Simulation summary

Formula	Space group	Case	experiment	Functional	Volume [Å³ per atom]
orthorhombic Ti4N	Pmna	-	-	r²SCAN	15
monoclinic BiSb3Se6	P21/m	-	-	r²SCAN+rVV10	28
LiHf20Ag3Sn12	P-31m	-	-	r²SCAN	21
monoclinic InSbSe	C2/m	-	-	r²SCAN+rVV10	28
hexagonal Ga3Ti5O	P63/mcm	-	-	r²SCAN	14
Ti4Mo2Si5	Ibam	-	-	r²SCAN	14
monoclinic Ge6Sb3Te12F	Cm	spin-restricted	-	r²SCAN+rVV10	30
VZnAl2	P4/mmm	-	-	r²SCAN	14
cubic Rh2Zr4N	Fd-3m	spin-restricted	-	r²SCAN	17
tetragonal In2CuAsS2	I-4m2	-	-	r²SCAN+rVV10	23
orthorhombic VTaO5	Pnma	-	volume = 16.19 Å³/atom (diffraction)	r²SCAN+U	16
cubic MgCa3O	Pm-3m	-	-	r²SCAN+rVV10	24
La3GaSe2	Fddd	-	-	r²SCAN+rVV10	29
La3CuSi2	Pnma	-	-	r²SCAN+rVV10	26
MoCuO4-III	-	-	volume = 11.13 Å³/atom (diffraction)	r²SCAN+U	11
monoclinic Gd3SbO3	C2/m	-	volume = 19.30 Å³/atom (293 K, diffraction)	r²SCAN	19
orthorhombic Sn3La6O2	Cmmm	-	-	r²SCAN	31
monoclinic FeBa2O4	P21/c	-	-	r²SCAN	17
hexagonal GaHf2N	P63/mmc	-	-	r²SCAN	15
orthorhombic Tb3NS3	Pnma	-	-	HSE06	21
monoclinic AlPr7Cs24O24	Cm	-	-	PBEsol	27
monoclinic PdNb2Te6	C2/m	-	-	r²SCAN+rVV10	27
tetragonal MoLa2O6	I-42m	-	volume = 14.85 Å³/atom (diffraction)	HSE06	16
Ruddlesden–Popper Ta2SrLi2O7	Cmcm	-	Ta2SrLi2O7 (I4/mmm): volume = 11.83 Å³/atom (diffraction)	r²SCAN	12